DFT results

## rock-salt TiC (Fm-3m), (001) surface, 8.6 Å film
DFT (LDA) results
remark: doubtful: it includes the strain energy of another functional's geometry
surface energy per unit area: 2.12 J/m2
experimental value: TiC (Fm-3m): mean surface energy 1.19 J/m² (polycrystal)

## Si2CGe (R3m), neutral C-on-Ge antisite, 28-atom cell, from the pure elements
DFT-r2SCAN results
remark: doubtful: it includes the strain energy of another functional's geometry
formation energy E_f: 4.85 eV

## 1T-SnSe2, two-dimensional crystal, 5 monolayers
HSE06@PBE results
calculated smallest direct gap: 1.453 eV
experimental value: bulk SnSe2 (CdI2 type, P-3m1): smallest direct gap 1.62 eV (single crystal, 300 K, forbidden direct transitions, optical absorption edge)

## alpha-PbO2-type SnO2(100) slab, 4.8-Å-thick slab
DFT-HSE06 results
ionization energy: 9.03 eV
experimental value: SnO2 (rutile, P42/mnm): ionisation energy 8.5 eV